DFT results

Task: estimate the r2SCAN0 result for Cs3Cu2I5 (Pnma) (on the r2SCAN+rVV10 structure).
Answer: computed energy gap 4.9 eV
As measured, Cs3Cu2I5 (Pnma) has a band gap of 3.8 eV (single crystal).

Task: estimate the DFT-r2SCAN result for mercury(I) fluoride (HgF) (I4/mmm).
Answer: heat of formation -1.4 eV per atom
Experiment gives it a formation enthalpy of -492 kJ/mol for Hg2F2 (tetragonal, 298 K).

Task: estimate the RPBE result for Ag2WO4 (Pnn2).
Answer: highest vibrational frequency at Γ including longitudinal-transverse optical splitting 861 cm-1

Task: estimate the DFT-r2SCAN result for cotunnite-type CaH2 (Pnma).
Answer: unit cell dimension a 5.885 Å and unit-cell edge length c 6.762 Å
Experimentally, it has a = 5.97, b = 3.602, c = 6.834 Å (150 K, diffraction, on the paper's own axes).